formula, symmetry, case, functional, remark, result, experimental value
kesterite-type Cu₂ZnGeS₄, -, "substitutional Ru impurity at the Zn site, site fraction 1/4", HISS, -, total magnetic moment per cell 2 μ_B; maximum spin magnetic moment on a single atom 1.512 μ_B, -
intermetallic PtCuAl₂, Fm3̄m, "neutral Pt vacancy defect, 32-atom host supercell", HSE06, -, density of states within about 0.4 eV of the Fermi energy 0.188 states/eV per atom, -
intermetallic ScZrIn, P6₃/mmc, "(101̄0) facet, thickness t = 13.0 Å", r2SCAN, -, average nearest-neighbor distance 2.936 Å; film thickness (nucleus to nucleus) 11.75 Å; min. internuclear distance 2.871 Å, -
Sc4Zn6SiGe, Fmm2, -, LDA, -, V/N 16.0 Å^3/atom, -
intermetallic Fe₅Pt₂PdNi₂, P4/mmm, -, PBEsol, -, transverse sound velocity vt of the polycrystalline aggregate 2.970 km/s; Debye temperature (elastic) 426.4 K, -
Co, -, "(0001)-oriented film, with a thickness of about 15 Å", r2SCAN, -, total magnetic moment per atom 1.83 μB per atom, -
Ga₃P₂As, Cc, "(010) facet, thickness t = 5.8 Å", PBEsol, -, surface energy 0.84 J m-2, -
Na2TlFeO4, P2/m, -, r2SCAN, -, lattice parameter a 5.572 Å; cell length b 3.205 Å; c-axis length 5.704 Å, -
BaAu2P4, Fddd, -, LDA, doubtful: it includes the strain energy of another functional's geometry, E_form -0.41 eV per atom, -
Ca3IrSn3, P-1, "neutral Ca vacancy (8-fold site), 28-atom cell, from the pure elements", HSE06, doubtful: it includes the strain energy of another functional's geometry, defect formation enthalpy ΔHf 2.89 eV, -
Ti3TaAl2C2, P3m1, "(11-20) surface, 4.6 Å film", PBEsol, -, theoretical E_gap 0.00 eV, -
intermetallic Hf₂TaRu, P4/mmm, -, PET-MAD-S 1.6 (machine-learned potential), -, lowest optical phonon frequency at Γ (imaginary shown as negative) 101.3 1/cm, -
titanium copper germanide TiCu₂Ge, P4/mmm, -, PBEsol+DMFT, -, maximum dynamically screened moment of a d shell in the paramagnetic state 0.190 μ_B; largest instantaneous d-shell magnetic moment 1.656 μ_B, -
WMo3Se3Te5, P1, "Sb substituting for Te (site 2 of 5), 1 in 10", PBEsol, doubtful: it includes the strain energy of another functional's geometry, energy of substitution 1.04 eV, -
CrOF₃, P4₁, "neutral O vacancy defect, 40-atom host supercell", HLE16, -, total magnetic moment per cell 9.985 μ_B; maximum spin magnetic moment on a single atom 3.126 μ_B, -
ScIBr, P2₁/m, "2D sheet, 1-layer slab", mBEEF, -, vacuum work function 3.41 eV, -
KAcSeTe, R3m, "(112̄0) facet, thickness t = 9.3 Å", PBEsol, -, surface energy 0.56 J m-2, -
manganese vanadium boride MnVB₆, Cm, -, WC, -, theoretical E_gap 0.00 eV, -
Heusler MnCo2Si, Fm-3m, "Ta substituting for Co, 1 in 16", PBEsol, "doubtful: the average over energy may be far from the value at the Fermi level itself, and can even change the other way", spin polarization ratio near the Fermi energy 41.10 %, -
SnGeSe2, P21/c, "neutral O interstitial, 32-atom cell, from the pure elements", BEEF-vdW, doubtful: it includes the strain energy of another functional's geometry, defect formation enthalpy ΔHf -0.69 eV, -
intermetallic SrCa₅Zn₆, Cmmm, "(100) facet, thickness t = 7.8 Å", r2SCAN, -, density of states within about 0.2 eV of the Fermi energy 0.814 states/eV per atom, -
intermetallic AuCu₃Al₂, I4₁/amd, "(001) facet, thickness t = 11.5 Å", HSE06, doubtful, density of states within about 0.2 eV of the Fermi energy 0.316 states/eV per atom, -
AgAlS2, P3m1, "Cr substituting for Ag, 1 in 9", BEEF-vdW, -, theoretical largest eigenvalue gap in the neighborhood of the Fermi level 0.760 eV; theoretical HOMO-LUMO energy gap ΔEHL 0.760 eV, "undoped AgAlS2 (I-42d): band gap = 3.13 eV (single crystal, room-temperature gap)"
Ga-III, I4/mmm, "(110) surface, 10.0 Å film", LDA, doubtful, density of states within about 0.2 eV of the Fermi energy 0.555 states/eV per atom, -